r2SCAN+rVV10 gives Ti3P2S8 (No. 164) (remark: has imaginary modes; without LO-TO splitting) a highest-frequency Γ mode without LO–TO splitting of 458 cm^-1.
DFT-r2SCAN predicts that Ca5V3O13 (No. 176) (remark: without LO-TO splitting) has a highest-frequency Γ mode without LO–TO splitting of 950 cm^-1.
DFT-r2SCAN gives Sr2MgHfS5 (No. 36) (remark: without LO-TO splitting) a highest-frequency Γ mode without LO–TO splitting of 433 cm^-1.
r2SCAN+rVV10 gives BiTaS4 (No. 12) (remark: has imaginary modes; without LO-TO splitting) a highest-frequency Γ mode without LO–TO splitting of 351 cm^-1.
r2SCAN+rVV10 predicts that Sn4GeTe4Se (No. 160) (remark: without LO-TO splitting) has a highest-frequency Γ mode without LO–TO splitting of 157 cm^-1.
r2SCAN+U predicts that Ag2NiPdO4 (No. 10) (remark: without LO-TO splitting) has a highest-frequency Γ mode without LO–TO splitting of 638 cm^-1.
r2SCAN+rVV10 predicts that LaBiIn2Te4 (P2/m) (remark: without LO-TO splitting) has a highest-frequency Γ mode without LO–TO splitting of 138 cm^-1.
r2SCAN+rVV10 gives BaFe2Se3 (No. 6) (remark: without LO-TO splitting) a highest-frequency Γ mode without LO–TO splitting of 299 cm^-1. As measured, BaFe2Se3 (Pnma) has a highest zone-centre phonon of 290 cm⁻¹ (single crystal, 300 K, polarised Raman scattering).
r2SCAN+rVV10 predicts that SeS2 (No. 1) (remark: without LO-TO splitting) has a highest-frequency Γ mode without LO–TO splitting of 461 cm^-1.
DFT-r2SCAN gives paramelaconite (Cu4O3) (remark: without LO-TO splitting) a highest-frequency Γ mode without LO–TO splitting of 668 cm^-1. In experiments on Cu4O3 (I41/amd), the highest zone-centre phonon is 651 cm⁻¹ (film, micro-Raman).
DFT-r2SCAN predicts that NiB (No. 63) (remark: without LO-TO splitting) has a highest-frequency Γ mode without LO–TO splitting of 794 cm^-1.
DFT-r2SCAN predicts that HfTi2Ni4Sb4 (I-42m) (remark: without LO-TO splitting) has a highest-frequency Γ mode without LO–TO splitting of 272 cm^-1.